Simulation summary

TiV3Al2C2 (space group P3m1) / revPBE / DOS within ~0.2 eV of E_F: 0.487 states/eV per atom
Sc3InGa2N6 (space group No. 10) / r2SCAN (remark: doubtful: it includes the strain energy of another functional's geometry) / ΔE_mix vs. P2/m ScInN2 and P2/m ScGaN2: 32.59 meV atom⁻¹
CdHgPI (space group No. 25) / PBEsol / E_f: -0.23 eV atom⁻¹
Ru, (111) film, about 11 Å thick, with Ir for the outermost Ru / PBE / work function: 5.30 eV
In3AlGa2S3Se3, sheet / PBEsol / average two-dimensional elastic modulus E_2D: 62.85 N/m
TiSSe (space group P3m1), sheet, 1 layer / r2SCAN+D3(BJ) / work function: 5.48 eV
TiNiSi (space group No. 129), vanadium incorporated on the Ti sublattice, 25% V doping / PBE / DOS within ~0.4 eV of E_F: 0.719 states/eV per atom
ordered Ta0.25Nb0.75 (space group No. 225) / r2SCAN / DOS within ~0.4 eV of E_F: 1.293 states/eV per atom
Ti2CoAl3 (110) (space group No. 99), film 4.1 angstroms in thickness / r2SCAN / theoretical band-gap energy: 0.00 eV
ordered Ga0.75Al0.25P0.75As0.25 (11-20) (space group No. 160), film 7.8 angstroms in thickness / SCAN / CBM depth below vacuum: 4.18 eV
Cd2AsCl (space group P3m1), (11-20) surface, 4.5 Å film / r2SCAN (remark: doubtful: it includes the strain energy of another functional's geometry) / γ_surf: 0.14 J/m²
IrCoCu2Al4 (space group No. 99), Ge_{Al} center (next to 4 Cu and 4 Ir), 25% Ge doping / PBEsol / DOS within ~0.4 eV of E_F: 0.411 states/eV per atom / total spin moment per cell: 0.001 Bohr magnetons / largest local magnetic moment (spin contribution): 0.002 Bohr magnetons
HfZrTiN3 (space group No. 44) / PBE / DOS within ~0.2 eV of E_F: 0.373 states/eV per atom
MgCd2Zn3O6 (space group No. 156), neutral V_{Cd} center (site 2 of 2), 36 atoms per supercell / PBE (remark: doubtful: the moment doesn't fit the electron count, so bands are partly filled on this k-mesh) / total spin moment per cell: 1.751 Bohr magnetons / largest local magnetic moment (spin contribution): 0.383 Bohr magnetons
FeCu5PtNi (space group Amm2) / PBEsol / E_f: 0.01 eV atom⁻¹
LuF3 (space group P-3m1), (11-20) surface, 3.9 Å film / PBE / ionization energy: 9.73 eV
Te-I, neutral V_{Te} center, 27-atom simulation cell, +1% equibiaxial strain parallel to (0001) / PBE+D3(BJ) (remark: doubtful) / total spin moment per cell: 0.201 Bohr magnetons / largest local magnetic moment (spin contribution): 0.028 Bohr magnetons
ordered ScIn0.5Ga0.5O3 (space group No. 8), Cl_{O} center (next to 1 Ga), 1-in-18 replacement / PBE / theoretical largest eigenvalue gap in the neighborhood of the Fermi level: 2.449 eV / theoretical HOMO-LUMO gap: 0.000 eV
ordered K2AgAs0.5P0.5 (space group No. 38) / PW91 (remark: doubtful: it includes the strain energy of another functional's geometry) / ΔE_mix vs. Cmcm K2AgAs and Cmcm K2AgP: 2.028 meV atom⁻¹
VNi2, thin film exposing the (001) face, approx. thickness 8 Å, Ag instead of the outermost Ni / PBEsol / average distance from each atom to its closest neighbor: 2.456 Å / thickness between the outermost atoms: 7.113 Å / d_NN between a substituted site and the rest of the film: 2.773 Å
Bi2OS2, neutral V_{O} center in a sheet, 20 atoms per supercell / r2SCAN / CBM depth below vacuum: 4.09 eV
MoReS2Te2 (110) (space group No. 44), film 15.1 angstroms in thickness / PBEsol / DOS within ~0.2 eV of E_F: 0.307 states/eV per atom
CdHg3Te4 (space group P-43m) / LDA / ΔE_mix vs. F-43m CdTe and F-43m HgTe: 2.740 meV atom⁻¹
CoNiGeSi (001) (space group No. 11), film 11.7 angstroms in thickness / PBEsol / γ_surf: 1.92 J/m²
Hg2STe (space group P3m1) / LDA / lattice parameter a: 4.338 Å / unit cell dimension c: 7.148 Å / density: 7.995 g cm⁻³ / average distance from each atom to its closest neighbor: 2.594 Å / average distance from S to its 4 nearest neighbors: 2.581 Å
Zr6CN5 (space group No. 10) / r2SCAN / DOS within ~0.4 eV of E_F: 0.271 states/eV per atom
InGaSeTe, sheet / LDA (remark: doubtful) / ionization energy: 5.26 eV
hcp Co / PBE / DOS within ~0.2 eV of E_F: 0.841 states/eV per atom / avg. Fermi velocity v_F: 3.791 10⁵ m/s / spin polarization near the Fermi level: -62.53 % / largest local magnetic moment (spin contribution): 1.574 Bohr magnetons; vs measured: ordered moment 1.71 μB (powder, for Co)
LiGaS2 (space group No. 156), neutral Li_{Ga} center, supercell size: 36 atoms, reference: pure elements / PBEsol / ΔE_f: 0.77 eV
trigonal SbI3, Pb_{Sb} center, (0001)-oriented, in-plane biaxial strain of -0.5%, 1 of 8 sites doped / PBE+D3(BJ) / lattice parameter a: 7.356 Å / unit cell dimension c: 20.55 Å / average distance from the impurity site to the 6 nearest atoms: 3.164 Å / relative change in volume per atom: -0.102 %
In2GaP2As (space group Imm2), (010) surface, 6.1 Å film / HSE06@PBE / theoretical smallest valence-to-conduction band gap at the same k-point: 1.429 eV
HfTa2Si6, thin film exposing the (001) face, film thickness ca. 13 Å, {0001} surface in the underlying hexagonal setting / PBEsol / work function: 4.23 eV